DFT results

Crystal & Symmetry & Case & Theory & Remark & E_vac − E_CBM [eV] & measured \\
\hline
InGaAsSb(11-20) surface & No. 156 & thickness t = 8.6 Å & GGA-PBEsol & - & 3.9 & - \\
MgZnO2(11-20) surface & No. 156 & thickness t = 6.5 Å & GGA-PBE & - & 3.3 & - \\
CuPt-type InGaAs2(11-20) surface & - & thickness t = 8.3 Å & r²SCAN & - & 3.8 & - \\
CuPt-ordered In2AsSb(11-20) surface & - & thickness t = 4.5 Å & GGA-PBE & - & 3.5 & - \\
GeO2 & C2221 & (110) surface, 13.2 Å film & HSE06@PBE & - & 5.9 & - \\
rock-salt AgCl & Fm-3m & (001) surface, 11.2 Å film & GGA-PBE & - & 4.5 & AgCl (Fm-3m): electron affinity = 3 eV \\
Ga2Al3P3As2(010) surface & No. 8 & thickness t = 7.8 Å & GGA-PBEsol & - & 4.3 & - \\
LiBeAs(001) surface & No. 129 & thickness t = 6.1 Å & PBEsol+D3(BJ) & - & 2.0 & - \\
cubic cadmium sulphide(110) surface & No. 216 & thickness t = 6.2 Å & WC & - & 4.1 & CdS (P63mc): electron affinity = 4.8 eV (single crystal, photoemission) \\
hafnium titanate(010) surface & No. 18 & thickness t = 7.6 Å & vdW-DF-cx & - & 3.7 & - \\
PbBrI & No. 160 & atomically thin sheet, 1 monolayer & HSE06@PBE & doubtful & 3.6 & - \\
monoclinic GeP & C2/m & sheet, 1 layer & r2SCAN+D3(BJ) & - & 3.9 & - \\
tetradymite-type Bi2Se2Te & - & atomically thin sheet, 1 monolayer & r2SCAN+D4 & - & 4.7 & - \\
GeSi2C2Sn(11-20) surface & No. 156 & thickness t = 3.5 Å & GGA-PBE & - & 4.0 & - \\
InSbTe3 & - & atomically thin sheet & GGA-PBEsol & doubtful & 4.9 & - \\
alumotantite (aluminium tantalate) & - & (010) surface plane, thickness t = 16.9 Å & r²SCAN & - & 3.6 & - \\
GaAlNP(010) surface & No. 8 & thickness t = 5.2 Å & HSE06@PBE & - & 3.6 & - \\
α-cesium chloride(110) surface & - & thickness t = 11.2 Å & RPBE & - & 0.8 & - \\
alpha-tin(II) sulfide(010) surface & No. 62 & thickness t = 10.1 Å & HSE06 & - & 4.1 & SnS (Pnma): electron affinity = 3.65 eV (single crystal, 300 K, XPS and IPES) \\
wurtzite ZnSe & P63mc & (10-10) surface, 10.5 Å film & GGA-PBE & - & 4.1 & ZnSe (F-43m): electron affinity = 4.09 eV (approximate value) \\
SnBiSbTe4 & C2/m & sheet, 1 layer & r2SCAN+rVV10 & doubtful & 4.2 & - \\
InGaN2(010) surface & No. 26 & thickness t = 17.7 Å & GGA-PBE & - & 4.7 & - \\
YScInN3(110) surface & No. 107 & thickness t = 9.3 Å & GGA-PBEsol & - & 2.8 & - \\
silver bismuth disulfide(11-20) surface & No. 166 & thickness t = 6.2 Å & HSE06 & - & 4.3 & - \\
monoclinic copper germanium sulfide(010) surface & - & thickness t = 11.2 Å & HSEsol & - & 4.3 & - \\
Al3GaSe2S2 & - & sheet & GGA-PBE & doubtful & 3.8 & - \\
AgCu3O2 & R-3m & (0001) surface, 6.2 Å film & LDA & - & 5.0 & - \\
GaAlO3(11-20) surface & No. 161 & thickness t = 7.4 Å & GGA-PBE & - & 4.9 & - \\
anatase titania(110) surface & - & thickness t = 5.4 Å & GGA-PBE & - & 4.4 & TiO2 (anatase, I41/amd): electron affinity = 4.1 eV (conduction band minimum relative to vacuum) \\
Zn4S2SeTe(010) surface & No. 8 & thickness t = 6.1 Å & HSE06@PBE & - & 3.4 & - \\
Hf2ZrS5Te & - & atomically thin sheet & GGA-PBE & - & 5.0 & - \\
Ga2TeSe & P63mc & sheet, 4 layers & PBE+D3(BJ) & doubtful & 5.0 & - \\